Crystal  Space group  Case  observed  Functional  Result
SrCrAcO$_4$  #107  -  -  r2SCAN+U  volume 14 Å³ per atom
AlReW4C6  R-3m, rhombohedral  nonmagnetic calculation  -  r2SCAN meta-GGA  bulk modulus 367 GPa
OsV2O6  P-421m  -  -  r2SCAN meta-GGA  formation energy -2.1 eV per atom
LiCaN  F-43m  -  LiCaN (Pnma): formation enthalpy -217 kJ/mol, or -0.749 eV/atom (powder, high-temperature oxide melt drop solution calorimetry)  r2SCANh  formation energy -0.7 eV per atom
Ga5O6  P2/m  -  -  r2SCAN meta-GGA  volume 12 Å³ per atom
spinel magnesium indium selenide  -  -  -  r2SCAN+rVV10  volume 26 Å³ per atom
CaSO$_4$ (calcium sulfate)  #215  -  CaSO4 (Cmcm): formation enthalpy -1432.7 kJ/mol (298 K)  r2SCAN meta-GGA  formation energy -2.2 eV per atom
LuYO$_3$  #148  -  -  GGA-PBE  magnetic moment 0.0 μB per atom
Mn$_3$Ni$_2$PdAs$_3$  #44  -  -  r2SCAN meta-GGA  density 7.21 g/cm³; energy above competing phases 27 meV/atom; cohesive energy 3.93 eV/atom; states at Fermi level 0.31 per eV per atom
Os$_2$HfIn  #225  -  -  r2SCAN meta-GGA  bulk modulus 226 GPa
LaRu$_2$AsP  #129  -  -  r2SCAN meta-GGA  density 8.05 g/cm³; energy above competing phases 38 meV/atom; cohesive energy 5.56 eV/atom; states at Fermi level 0.54 per eV per atom
Lu$_6$Co$_6$Ni$_{16}$Al  #225  -  -  r2SCAN meta-GGA  formation energy -0.3 eV per atom
AuV$_2$S$_4$  #44  -  -  r2SCAN meta-GGA  bulk modulus 59 GPa
natroxalate (sodium oxalate)  -  -  -  HSE06 hybrid DFT  magnetic moment 0.0 μB per atom
K$_2$CuAuCl$_6$  #87  -  -  HSEsol  calculated least direct gap 1.07 eV; calculated band gap with spin-orbit coupling 1.06 eV; density 3.60 g/cm³; energy above competing phases 41 meV/atom
C54 TiSi2  Fddd  -  shear modulus 116.9 GPa (single crystal, Hill average of Nakamura's measured elastic constants), Young's modulus 255.6 GPa (ceramic, 293 K, hot pressed, grain size 20-30 um)  GGA-PBE  shear modulus 112 GPa; Young's modulus 266 GPa
VO$_2$F (vanadium dioxyfluoride)  #31  -  -  r2SCAN+U  formation energy -2.4 eV per atom
Ta$_3$Os$_2$C$_3$  #139  spin polarisation off  -  r2SCAN meta-GGA  formation energy -0.4 eV per atom
Sr$_2$PtO$_2$  #139  -  -  HSE06 hybrid DFT  calculated band gap 1.3 eV
TlY$_2$CuO$_4$  #166  -  -  r2SCAN meta-GGA  volume 16 Å³ per atom
Y$_2$SeCl$_2$  #166  -  -  r2SCAN+rVV10  density 4.34 g/cm³; energy above competing phases 39 meV/atom; cohesive energy 5.05 eV/atom; states at Fermi level 0.41 per eV per atom
AlB2-type niobium diboride  #191  -  -  r2SCAN meta-GGA  magnetic moment 0.0 μB per atom
ordered Mg$_{0.5}$Cd$_{0.5}$S  #26  -  -  HSE06 hybrid DFT  calculated band gap 3.3 eV
Cs$_2$O (cesium oxide)  #141  -  Cs2O (R-3m): formation enthalpy -345.9 kJ/mol (298 K, thermochemical tables)  GGA-PBEsol  formation energy -1.0 eV per atom